{"compound": "GeSb2Se4", "system": "Te substituting for Se (site 4 of 4) in a sheet, 1 in 16", "method": "vdW-DF-C09", "remark": "doubtful", "conduction band minimum below the vacuum level [eV]": 4.7}
{"compound": "2H-tin disulfide", "space_group": "P-3m1", "system": "isolated sheet, 1 monolayer", "measured": "SnS2 (P-3m1): electron affinity 4.16 eV (single crystal, 300 K, slight surface contamination, possible band bending, XPS and IPES)", "method": "r2SCAN+D3(BJ)", "conduction band minimum below the vacuum level [eV]": 5.2}
{"compound": "MgZnO2(1 1 0) surface", "space_group": "P4/mmm", "system": "12.7 Å thick layer", "method": "DFT (PBEsol)", "conduction band minimum below the vacuum level [eV]": 3.2}
{"compound": "Ga2Al2N3P(11-20) surface", "space_group": "P3m1", "system": "6.6 Å thick layer", "method": "DFT (PBE)", "conduction band minimum below the vacuum level [eV]": 3.8}
{"compound": "rocksalt calcium selenide(0 0 1) surface", "space_group": "Fm-3m", "system": "14.9 Å thick layer", "measured": "CaSe (Fm-3m): electron affinity 2.32 eV (temperature dependence of conductivity and thermionic emission)", "method": "DFT (PBE)", "conduction band minimum below the vacuum level [eV]": 2.6}
{"compound": "wurtzite MgO", "space_group": "P63mc", "system": "(11-20) surface, 6.6 Å film", "measured": "MgO (Fm-3m): electron affinity 1 eV", "method": "DFT (PBEsol)", "conduction band minimum below the vacuum level [eV]": 2.6}
{"compound": "gallium antimonide-I(1 1 0) surface", "system": "4.3 Å thick layer", "measured": "electron affinity 4.06 eV (single crystal, (110) face, photoelectric threshold minus gap)", "method": "DFT (PBE)", "conduction band minimum below the vacuum level [eV]": 3.6}
{"compound": "molybdenum disulfide", "system": "isolated sheet", "method": "DFT (PBE)", "conduction band minimum below the vacuum level [eV]": 4.3}
{"compound": "Ga4AlSb5(1 0 0) surface", "space_group": "Imm2", "system": "6.6 Å thick layer", "method": "DFT (r2SCAN)", "conduction band minimum below the vacuum level [eV]": 4.6}
{"compound": "SnSSe", "space_group": "P6_3mc", "system": "isolated sheet, 1 monolayer", "method": "PBE+D3(BJ)", "remark": "doubtful", "conduction band minimum below the vacuum level [eV]": 5.4}
{"compound": "BaSrZn2O2S2", "space_group": "Amm2", "system": "(010) surface, 7.7 Å film", "method": "DFT (r2SCAN)", "conduction band minimum below the vacuum level [eV]": 2.4}
{"compound": "Y2GeI2", "space_group": "R-3m", "system": "isolated sheet, number of layers: 3", "method": "r2SCAN0", "conduction band minimum below the vacuum level [eV]": 3.9}
{"compound": "chromium tribromide", "space_group": "R-3", "system": "isolated sheet, number of layers: 3", "method": "rev-vdW-DF2", "conduction band minimum below the vacuum level [eV]": 4.9}
{"compound": "GeSiO4(0 0 1) surface", "space_group": "P2_1/c", "system": "9.4 Å thick layer", "method": "DFT (r2SCAN)", "conduction band minimum below the vacuum level [eV]": 4.3}
{"compound": "Ga2TeSe", "space_group": "P3m1", "system": "isolated sheet, number of layers: 2", "method": "DFT-LDA", "remark": "doubtful", "conduction band minimum below the vacuum level [eV]": 4.5}
{"compound": "LiAgF2(1 0 0) surface", "space_group": "Pmn2_1", "system": "9.4 Å thick layer", "method": "WC", "conduction band minimum below the vacuum level [eV]": 4.9}